Computed values

| Formula | Symmetry | Case | Functional | Remark | λ_ep | Mean free path of electrons at room temperature [nm] | measured |
|---|---|---|---|---|---|---|---|
| TiAl2 | Cmmm | - | DFT-r2SCAN | - | 0.178 | 12.30 | - |
| MgZnAl | Imma | - | DFT-r2SCAN | - | 0.494 | 10.62 | - |
| In2GaNSb2 | P3m1 | biaxial ε_∥ = -1.5%, (11-20) plane | DFT-PBEsol | doubtful | 0.518 | 4.098 | - |
| Ag3Al5 | Fmm2 | - | DFT-r2SCAN | - | 0.364 | 14.13 | - |
| Ca2ZnIn3 | Cm | - | DFT-r2SCAN | - | 0.387 | 8.223 | - |
| CaCuO2 | P4/mmm | ε_biax = +1.6% in the (110) plane, all other strains zero | DFT-PBEsol | - | 0.124 | 27.20 | - |
| TiRu7 | Cmm2 | - | DFT-r2SCAN | - | 0.760 | 3.479 | - |
| CoGa2 | P4/mmm | biaxial ε_∥ = +1%, (110) plane | DFT-r2SCAN | - | 0.363 | 11.92 | - |
| YNi2B2C | I4/mmm | biaxial ε_∥ = -2.4%, (100) plane | DFT-PBEsol | - | 0.419 | 5.798 | - |
| Ti2MoAl | Fm-3m | - | DFT-PBEsol | - | 0.429 | 3.555 | - |
| ordered LiMg0.5Zn0.5 | Fm-3m | - | DFT-r2SCAN | - | 0.524 | 9.561 | - |
| ordered Mg0.5Zn0.5Ag | Fm-3m | - | DFT-PBEsol | - | 0.308 | 19.18 | - |
| Nb2Al | Fmmm | - | DFT-PBEsol | - | 0.633 | 4.605 | - |
| Mo | Im-3m | uniaxially strained by +0.5% along [110] | DFT-PBEsol | - | 0.427 | 12.73 | unstrained Mo (bcc, Im-3m): electron–phonon coupling constant = 0.41 (by McMillan's formula, from McMillan equation with mu* = 0.13) |
| TaWMo2As4 | Amm2 | - | DFT-r2SCAN | - | 0.253 | 8.711 | - |
| TaMoAs2 | Imm2 | ε_biax = +2% in the (100) plane, all other strains zero | DFT-PBEsol | - | 0.315 | 7.011 | - |
| TaNbTiN3 | Amm2 | on the lattice of TaNbVN3 | DFT-PBEsol | - | 0.258 | 6.812 | unstrained TaNbTiN3 (alloy, Fm-3m): electron–phonon coupling constant = 0.61 (by McMillan's formula, McMillan formula from Tc and calorimetric Debye temperature) |
| HfNbN | Pmn21 | - | DFT-r2SCAN | - | 0.172 | 11.93 | - |
| Ti4Ru3Ag | Pmmm | - | DFT-r2SCAN | - | 0.386 | 6.458 | - |
| RuIr | Pmma | - | DFT-r2SCAN | - | 0.464 | 6.786 | - |
| CaAu5 | F-43m | in the SrAu5 lattice | DFT-r2SCAN | - | 0.755 | 4.636 | - |
| Ir7Cd | Fm-3m | on the lattice of Ir7In | DFT-r2SCAN | - | 0.513 | 5.923 | - |
| Pt3Cu | Cmmm | - | DFT-r2SCAN | - | 0.288 | 10.90 | - |
| LaGa2 | Fd-3m | - | DFT-r2SCAN | - | 0.994 | 2.943 | - |
| HfTiMoZn | F-43m | - | DFT-r2SCAN | - | 0.825 | 2.665 | - |
| Ta2WGeSi5 | C2 | - | DFT-r2SCAN | - | 0.254 | 11.27 | - |
| HfW2TiSi4 | Pm | - | DFT-PBEsol | doubtful | 0.228 | 7.280 | - |
| Hf4O | Pm-3m | - | DFT-r2SCAN | - | 0.374 | 5.768 | - |
| RuCu7 | Fm-3m | - | DFT-r2SCAN | - | 0.199 | 9.478 | - |
| Nb2TiMo | Cmm2 | - | DFT-r2SCAN | - | 1.434 | 1.792 | Nb2TiMo (alloy, Im-3m): electron–phonon coupling constant = 0.55 (by McMillan's formula, McMillan formula from Tc and Debye temperature) |
| BaLi2AlS4 | I222 | - | DFT-r2SCAN | doubtful | 1.154 | 1.406 | - |
| SrZn | Cmcm | in the SrAl lattice | DFT-PBEsol | - | 0.475 | 5.474 | - |